GGA-PBEsol run on ScAlN₂ [C2/m] finished: lattice parameter along the a axis = 10.03 Å, b-axis length = 3.024 Å, unit-cell parameter c = 5.265 Å
GGA-PBEsol run on Ga₂In₃As₅ [Cm], point defect Ge_{In} (site 3 of 3), 1/9 substitution (remark: doubtful) finished: substitution energy E_sub = 0.61 eV
GGA-PBE run on hexagonal FeGe, point defect Cᵢ×, Ge-rich limit, 36-atom supercell (remark: doubtful) finished: E_form = 2.50 eV
HSE run on SnSi2CGe2 [P3m1], neutral Sn-on-Ge antisite (next to 4 Si), 24-atom cell finished: calculated occupied-unoccupied gap = 0.154 eV
GGA-PBEsol run on Zn₂In₂Se₃S [P4/mmm] finished: enthalpy of formation = -0.43 eV/atom
GGA-PBEsol run on Na₄MnN₂S [P4/mmm] finished: DOS near EF (about ±0.4 eV) = 0.300 states/eV per atom
PET-OMat-S (machine-learned potential) run on Nb₂S₅(100) surface [C2], 15.6 Å thick film finished: surface energy σ = 0.11 J/m2
GGA-PBEsol run on InGaPSb(112̄0) surface [P3m1], 8.4 Å thick film finished: average nearest-neighbor distance = 2.453 Å, geometric slab thickness excluding atomic radii = 7.108 Å, shortest nearest-neighbor distance = 2.296 Å
GGA-PBEsol run on TiSi, thin (100)-oriented layer, thickness ~10 Å, Cu replacing the outermost Si atoms finished: magnetic moment per atom = 0.09 μB per atom
PBE+D3 run on AlSe, two-dimensional structure finished: EA = 3.71 eV
GGA-PBE run on MgZnO₂(112̄0) surface [P3m1], 4.9 Å thick film finished: calculated minimum direct band gap = 2.219 eV; vs experiment: MgZnO2 (alloy, P63mc): band gap = 4.5 eV (film)
HSE06@PBE run on theta-Al₂O₃(100) surface, 22.9 Å thick film finished: calculated electronic band gap = 6.07 eV; vs experiment: bulk Al2O3 (θ, C2/m): band gap = 7.4 eV
PBE+D3(BJ) run on Ge₃N₄ [I4̄3d], point defect C_{N}, 1/16 substitution finished: net spin magnetic moment per cell = 1 Bohr magnetons, maximum atom-resolved spin moment = 0.760 Bohr magnetons
r²SCAN run on Rh₂CoNiAl₄ [P4/mmm] finished: DOS near EF (about ±0.4 eV) = 0.373 states/eV per atom, spin polarization near EF = 24.95 %, maximum atom-resolved spin moment = 0.838 Bohr magnetons
WC run on diamond-cubic Ge [Fd-3m], (111) surface, 9.8 Å film, hydrogen-capped finished: EA = 4.00 eV
GGA-PBEsol run on AlB2-type YB₂(112̄0) surface [P6/mmm], 9.8 Å thick film finished: calculated electronic band gap = 0.00 eV; vs experiment: bulk YB2 (P6/mmm): band gap = 0 eV (metallic, no gap)